Simulation summary

| compound | symmetry | case | functional | remark | result | lab value |
|---|---|---|---|---|---|---|
| V<sub>2</sub>Mn<sub>3</sub>Al(110) surface | P4/mmm | 8.1-Å-thick slab | DFT-PBEsol | doubtful | work function 4.9 eV | - |
| PbFCl-type DyOCl | - | - | DFT-r2SCAN | - | magnetic moment 1.7 μB/atom | saturation moment per atom = 3.067 μB (tetragonal PbFCl-type, single crystal, in a saturating field, along a, 2 K, magnetometry) |
| Fr<sub>5</sub>Br<sub>2</sub>I<sub>3</sub> | C2/m | - | DFT-HSE06 | - | shortest distance between two atoms 3.788 Å | - |
| Te<sub>4</sub>O<sub>9</sub> | R-3 | Se substituting for O (site 2 of 3), substituted fraction x = 1/18 | PBEsol+D3(BJ) | - | computed widest gap near the Fermi level 1.651 eV; computed gap between filled and empty levels 1.651 eV | - |
| HfTa<sub>2</sub>AlC<sub>2</sub> | P6<sub>3</sub>/mmc | Ti substituting for Hf, 25% Ti doping | DFT-PBEsol | - | density of states within about 0.4 eV of the Fermi level 0.275 states/eV per atom | - |
| In2Al2P3As | Cmm2 | neutral Al-on-In antisite, 32-atom cell, from the pure elements | vdW-DF3-opt2 | - | formation energy -0.8 eV | - |
| TaPt(001) surface | Pmma | 19.9-Å-thick slab | DFT-PBEsol | - | work function 4.2 eV | - |
| K2HfNbO6 | Fm-3m | Ba_K, 1 out of 8 | DFT-HSE06 | - | density of states within about 0.4 eV of the Fermi level 0.350 states/eV per atom | - |
| LiNbO2 | P63/mmc | Mn substituting for Li, 25% Mn | PBEsol+DMFT | - | largest lasting moment of a d shell in the paramagnet 4.459 μB; largest instantaneous moment of a d shell 4.521 μB | - |
| Cu<sub>2</sub>CdSiS<sub>4</sub> | Pmn2<sub>1</sub> | Se substituting for S (site 1 of 3), substituted fraction x = 1/16 | DFT-r2SCAN | - | substitution energy 0.4 eV | - |
| Ag<sub>4</sub>In<sub>5</sub>(100) surface | C2/m | 15.0-Å-thick slab | DFT-r2SCAN | doubtful | density of states within about 0.2 eV of the Fermi level 0.339 states/eV per atom | - |
| Ni<sub>7</sub>Si | Fm-3m | Ge substituting for Si, substituted fraction x = 1/4 | DFT-PBEsol | - | substitution energy 0.7 eV | - |
| CoSn<sub>2</sub> | I4/mcm | Hf substituting for Co, substituted fraction x = 1/8 | vdW-DF3-opt1 | - | density of states within about 0.4 eV of the Fermi level 0.616 states/eV per atom | - |
| Mg<sub>14</sub>MnGa | P-6m2 | neutral missing Mg atom (next to 10 Mg and 2 Mn), 48-atom cell, chemical potentials of the pure elements | MACE-MPA-0 (machine-learned potential) | - | formation energy 0.9 eV | - |
| orthorhombic antiperovskite Sr<sub>3</sub>SiO(001) surface | - | 3.5-Å-thick slab | DFT-PBEsol | - | surface energy 0.7 J/m2 | - |
| Ba3Zn2P4 | C2/m | - | N12 | - | volume 25 Å³/atom | - |
| Ta<sub>5</sub>Ru<sub>6</sub>Cu | Immm | neutral missing Ta atom (site 1 of 3), simulation box of 24 atoms | DFT-HSE06 | - | density of states within about 0.4 eV of the Fermi level 0.225 states/eV per atom | - |
| Li2UBr6(110) surface | C2/m | 11.3 Å thick film | DFT-PBEsol | - | surface energy 0.0 J/m2 | - |
| NbIrCo<sub>4</sub> | F-43m | Mn substituting for Co, substituted fraction x = 1/16 | DFT (LDA) | - | density of states within about 0.4 eV of the Fermi level 1.466 states/eV per atom; spin polarisation near the Fermi level -36.16 %; net spin moment of the cell 19.18 μB; largest spin moment on one atom 2.005 μB | - |
| BaCuBSe<sub>3</sub>(001) surface | C2/m | 14.1-Å-thick slab | r²SCAN+D4+SOC | - | computed band gap 1.2 eV | - |
| Sr<sub>4</sub>AuZn<sub>3</sub> | Pmm2 | Pt substituting for Au, substituted fraction x = 1/4 | DFT-r2SCAN | - | lattice constant a 4.549 Å; lattice constant b 4.590 Å; lattice constant c 11.73 Å; mean distance from the doped site to its 2 nearest neighbours 2.577 Å; change in volume per atom -0.807 % | - |
| CuAu-ordered CuInS<sub>2</sub> | P-4m2 | Sb substituting for In, 25% Sb doping | B1WC | - | computed widest gap near the Fermi level 0.622 eV; computed gap between filled and empty levels 0.622 eV | undoped CuInS2 (chalcopyrite, I-42d): band gap = 1.55 eV (single crystal, 4.2 K, photoluminescence) |
| Ta<sub>13</sub>Cr<sub>3</sub> | Amm2 | neutral missing Ta atom (site 3 of 7), simulation box of 32 atoms | vdW-DF2 | - | density of states within about 0.4 eV of the Fermi level 1.157 states/eV per atom | - |
| WRh3 | P63/mmc | Ir substituting for W, 1 in 6 | DFT-HSE06 | - | density of states within about 0.4 eV of the Fermi level 0.677 states/eV per atom | - |